{"formula": "LiF2H", "sg": "R-3m, No. 166", "case": "under biaxial strain of +1% in the (0001) plane", "xc": "DFT-PBE", "volume [Å^3/atom]": 9}
{"formula": "SnIn3Cu2", "sg": "Amm2, No. 38", "xc": "DFT-PBEsol", "volume [Å^3/atom]": 20}
{"formula": "AlY2InN4", "sg": "P3m1, No. 156", "xc": "PW91", "volume [Å^3/atom]": 16}
{"formula": "SiGe", "sg": "Pmm2", "case": "-1.5% biaxial strain in the (001) plane", "xc": "DFT-PBE", "volume [Å^3/atom]": 22}
{"formula": "TaNbN2", "sg": "P3m1", "xc": "MACE-MPA-0 (machine-learned potential)", "volume [Å^3/atom]": 13}
{"formula": "TiIn", "sg": "P4/mmm", "xc": "PET-OMat-S (machine-learned potential)", "volume [Å^3/atom]": 19}
{"formula": "SnGe", "sg": "I-4m2, No. 119", "xc": "DFT-PBEsol", "volume [Å^3/atom]": 23}
{"formula": "Sn2SSe", "sg": "Pmm2, No. 25", "xc": "vdW-DF-C09", "volume [Å^3/atom]": 26}
{"formula": "Hf2TiSiO8", "sg": "Pm, No. 6", "xc": "DFT-PBEsol", "volume [Å^3/atom]": 11}
{"formula": "Mg3Zn5O8", "sg": "P3m1", "xc": "rigid-ion Morse (force field)", "volume [Å^3/atom]": 12}
{"formula": "HfSiCSn", "sg": "Pmm2", "xc": "PET-OMAD-S (machine-learned potential)", "volume [Å^3/atom]": 18}
{"formula": "Mn5Pt2Pd3", "sg": "P2/m", "xc": "DFT-PBE", "volume [Å^3/atom]": 15}
{"formula": "Os2LuSi2", "sg": "I4/mmm, No. 139", "case": "under biaxial strain of +3% in the (100) plane", "xc": "DFT-PBEsol", "volume [Å^3/atom]": 17}
{"formula": "rhombohedral LaGaO3", "sg": "R-3c", "xc": "PET-OMAD-S+D3(BJ) (machine-learned potential)", "volume [Å^3/atom]": 12, "measured": "volume = 11.91 Å³/atom (diffraction)"}
{"formula": "Ge3Si", "sg": "P-6m2, No. 187", "case": "under uniaxial strain of -1.5% in the [0001] direction", "xc": "DFT (r2SCAN)", "volume [Å^3/atom]": 22}
{"formula": "antifluorite Mg2Ge", "sg": "Fm-3m", "xc": "MS2", "volume [Å^3/atom]": 21}
{"formula": "Mg2SnPb2S5", "sg": "R3m, No. 160", "xc": "DFT-PBEsol", "volume [Å^3/atom]": 22}
{"formula": "Ba2SrCaTi4O12", "sg": "I4/mmm", "case": "-2% biaxial strain in the (110) plane", "xc": "DFT-PBEsol", "volume [Å^3/atom]": 12}
{"formula": "hcp Ru", "sg": "P63/mmc", "case": "+1.5% biaxial strain in the (0001) plane", "xc": "GFN1-xTB (tight binding)", "volume [Å^3/atom]": 14, "measured": "unstrained Ru (P63/mmc): volume = 13.55 Å³/atom (diffraction)"}
{"formula": "SnHf2O6", "sg": "C2, No. 5", "xc": "DFT-PBEsol", "volume [Å^3/atom]": 23}
{"formula": "α-quartz SiO2", "sg": "P3121", "case": "-3% biaxial strain in the (0001) plane", "xc": "Vashishta (force field)", "volume [Å^3/atom]": 12, "measured": "unstrained SiO2 (P3121): volume = 12.62 Å³/atom (diffraction)"}
{"formula": "CuO", "sg": "P4_2/mmc, No. 131", "case": "under biaxial strain of +1.5% in the (001) plane", "xc": "DFT (LDA)", "volume [Å^3/atom]": 11, "measured": "unstrained CuO (C2/c): volume = 10.11 Å³/atom (diffraction)"}
{"formula": "SnSiO4", "sg": "Cmmm, No. 65", "case": "under uniaxial strain of +0.5% in the [100] direction", "xc": "MACE-MPA-0 (machine-learned potential)", "volume [Å^3/atom]": 10}
{"formula": "Co8NbTa2Ti", "sg": "R3m, No. 160", "xc": "MACE-MPA-0 (machine-learned potential)", "volume [Å^3/atom]": 13}
{"formula": "MgZn5O6", "sg": "P3m1", "xc": "MACE-MPA-0 (machine-learned potential)", "volume [Å^3/atom]": 12}
{"formula": "TiBi2MgO6", "sg": "R-3, No. 148", "case": "under biaxial strain of +0.5% in the (0001) plane", "xc": "DFT-PBEsol", "volume [Å^3/atom]": 12}
{"formula": "SrSiN2", "sg": "P4/nmm, No. 129", "xc": "DFT-PBE", "volume [Å^3/atom]": 13, "measured": "SrSiN2 (P21/c): volume = 13.81 Å³/atom (diffraction)"}
{"formula": "wurtzite BP", "case": "at a pressure of 5 GPa", "xc": "PET-MAD-S 1.6 (machine-learned potential)", "volume [Å^3/atom]": 11, "measured": "BP (F-43m) at ambient pressure: volume = 11.68 Å³/atom (diffraction)"}
{"formula": "CdZnNbVO7", "sg": "P1", "case": "-3% biaxial strain in the (001) plane", "xc": "CHGNet 0.3.0 (machine-learned potential)", "volume [Å^3/atom]": 14}
{"formula": "AlIn", "sg": "Pm-3m, No. 221", "xc": "SCAN", "volume [Å^3/atom]": 21}
{"formula": "Al10WTa", "sg": "P312, No. 149", "case": "under uniaxial strain of +1.2% in the [11-20] direction", "xc": "DFT-PBE", "volume [Å^3/atom]": 16}
{"formula": "ZrHfBa2O6", "sg": "Fm-3m, No. 225", "case": "under biaxial strain of +1% in the (001) plane", "xc": "DFT (LDA)", "volume [Å^3/atom]": 14}